Calculated properties

[DFT (r2SCAN)] tetragonal SrLuAlO4 (space group #107): E_f = -3.39 eV/atom
[DFT (r2SCAN)] monoclinic BiTaO4 (space group #15): E_f = -2.39 eV/atom
[hybrid DFT (HSE06)] cubic K3TaSe4 (space group #217): E_f = -1.24 eV/atom
[hybrid DFT (HSE06)] K3AlF6 (space group Fm-3m): E_f = -3.28 eV/atom; vs measured: K3AlF6 (I41/a): formation enthalpy = -3330 kJ/mol (298 K, thermochemical tables)
[DFT (r2SCAN)] cubic Hf2MnIr (space group #225): E_f = -0.61 eV/atom
[DFT (r2SCAN)] hexagonal Nb5Fe9Be2Ga2 (space group #187): E_f = -0.12 eV/atom
[DFT (r2SCAN)] hexagonal Ti2PbBi (space group #187): E_f = -0.19 eV/atom
[DFT (r2SCAN)] CaNi2PtO6 (space group C2): E_f = -1.42 eV/atom
[r2SCAN+rVV10] YCu3Te3 (space group R-3): E_f = -0.60 eV/atom
[r2SCAN+rVV10] triclinic La2CuIrO6 (space group #2): E_f = -2.34 eV/atom
[DFT (r2SCAN)] tetragonal Li2SrIr2O7 (space group #139): E_f = -1.52 eV/atom
[r2SCAN+U] Mg10Ni5O16 (space group I4/mmm): E_f = -2.34 eV/atom
[r2SCAN+rVV10] monoclinic KAs2 (space group #12): E_f = -0.47 eV/atom; vs measured: KAs2 (phase not stated): formation enthalpy = -127.2 kJ/mol (298 K)
[r2SCAN+rVV10] CuBr-IV (space group P4/nmm): E_f = -0.30 eV/atom; vs measured: CuBr (F-43m): formation enthalpy = -25.3 kcal/mol (298 K)
[DFT (r2SCAN)] orthorhombic KSiBS4 (space group #23): E_f = -0.94 eV/atom
[DFT (r2SCAN)] Na3LiO2 (space group P42/mnm): E_f = -1.40 eV/atom
[r2SCAN+U] Na2CaMnCl6 (space group R-3): E_f = -2.13 eV/atom
[r2SCAN+rVV10] tetragonal Sr2CuO2Cl2 (space group #139): E_f = -2.46 eV/atom
[DFT (r2SCAN)] cubic ScMg3 (space group #225): E_f = -0.04 eV/atom
[DFT (r2SCAN)] tetragonal LaMg2Ga2 (space group #139): E_f = -0.52 eV/atom
[DFT (r2SCAN)] rhombohedral VReNi3Si (space group #160): E_f = -0.36 eV/atom
[r2SCAN+rVV10] rhombohedral KAl(CO3)2 (space group #148): E_f = -2.14 eV/atom
[r2SCAN+U+rVV10] TiMoBr6 (space group P42/m): E_f = -1.12 eV/atom
[DFT (r2SCAN)] orthorhombic Ti3Ge (space group #63), ISPIN = 1: E_f = -0.44 eV/atom